monoclinic BiCsO2 (space group C2/c) was studied in r2SCAN, of the electrons alone, at long wavelengths, where its refractive index equals 1.900 and its birefringence equals 0.286.
Within r2SCAN+rVV10, rhombohedral BiSbTeS2 (space group R3m) is found to have a static permittivity of 74.9.
Within r2SCAN, averaged at 300 K, Ge4As3P5 (space group Cm) is found to have a mean hole mass of 0.86 mₑ.
Within r2SCAN+rVV10, averaged at 300 K, Mg3(BO3)2 (space group R-3c) is found to have a mean hole mass of 1.54 mₑ.
Within DFT-HSE06, tetragonal WSI4 (space group I4) is found to have a theoretical band gap of 1.23 eV.
Within DD-r2SCANH with spin-orbit coupling, orthorhombic SbAsO4 (space group Pnma) is found to have an excess of the least direct gap over the band gap by DD-r2SCANH of 0.13 eV.
Rb2ZrPdAs2 (space group P42/nmc) was studied in r2SCAN+rVV10, where its net moment equals 0.00 μB/atom.
Within DFT-r2SCAN, trigonal NiY6La (space group P-3m1) is found to have a net moment of 0.00 μB/atom.
In experiments on Na3VF6 (P21/c), the volume is 12.56 Å³/atom (diffraction). Na3VF6 (space group C2/m) was studied in r2SCAN+U, where its volume equals 12.7 Å³/atom.
Within DFT-r2SCAN, cubic Au2Na (space group Fd-3m) is found to have a density of 11.46 g/cm³, an energy above competing phases of -60 meV/atom, a cohesive energy of 3.03 eV/atom and a states at Fermi level of 0.25 per eV per atom.
Within DFT-HSE06, orthorhombic Au2Sr3O6 (space group Amm2) is found to have a theoretical band gap of 3.40 eV.
Within r2SCAN+rVV10, monoclinic Sc4BI5 (space group C2/m) is found to have a volume of 28.1 Å³/atom.